First-principles data

Calculations on TiW2S2Se4 (P3m1) with vdW-DF3-opt1 yield a formation energy per atom of -0.83 eV per atom.

Calculations on Hg3ZnS2Te2 (P3m1) with DFT-PBEsol (remark: doubtful) yield a lattice constant c of 14.13 angstrom.

Calculations on TiCo3 (Fm-3m) with DFT-PBEsol yield a calculated electronic band gap of 0.00 eV.

With DFT-r2SCAN, we obtain for CsCd4N2As (P4/mmm) (on the lattice of CsZn4N2As) a mean nearest-neighbour distance of 2.422 angstrom and an average nearest-neighbor distance at the 2-coordinate Cd site of 2.245 angstrom.

As measured, unstrained Ag (Fm-3m) has a volume of 17.05 Å³/atom (293 K, diffraction). Calculations on bcc silver (+3.6% uniaxial strain along [001]) with EAM (force field) yield an atomic volume of 17.2 Å³/atom.

With DFT (LDA), we obtain for GeBi2Se2Te2 (R-3m) (at 4 GPa) an atomic volume of 25.4 Å³/atom.

Experiment gives unstrained CrS (P63/mmc) a volume of 14.81 Å³/atom (diffraction). Calculations on chromium(II) sulfide (P63/mmc) (-1.2% biaxial strain in the (0001) plane) with DFT-PBEsol yield an atomic volume of 13.1 Å³/atom.

Calculations on RbIrS2 (P-3m1) with DFT-PBEsol yield a total (electronic + ionic) dielectric constant of 11.0.

Calculations on CrTi5ZrN7 (R3m) with DFT-PBEsol yield an atomic volume of 9.5 Å³/atom.

Calculations on GeSSe (Pm) with r2SCAN+rVV10 yield an atomic volume of 21.4 Å³/atom.

Calculations on In4GaPSb4 (R3m) with DFT-r2SCAN yield a density of electronic states g(E) within roughly 0.2 eV on either side of the Fermi level of 0.070 states/eV per atom, a G_Hill of 22.34 GPa, a polycrystalline Young's modulus (Hill) of 57.85 GPa, an elastic modulus C11 of 76.51 GPa, an elastic modulus C12 of 33.01 GPa and an elastic modulus C13 of 27.83 GPa.

Calculations on ZnRhTe (F-43m) with DFT-r2SCAN yield a calculated electronic band gap of 0.00 eV.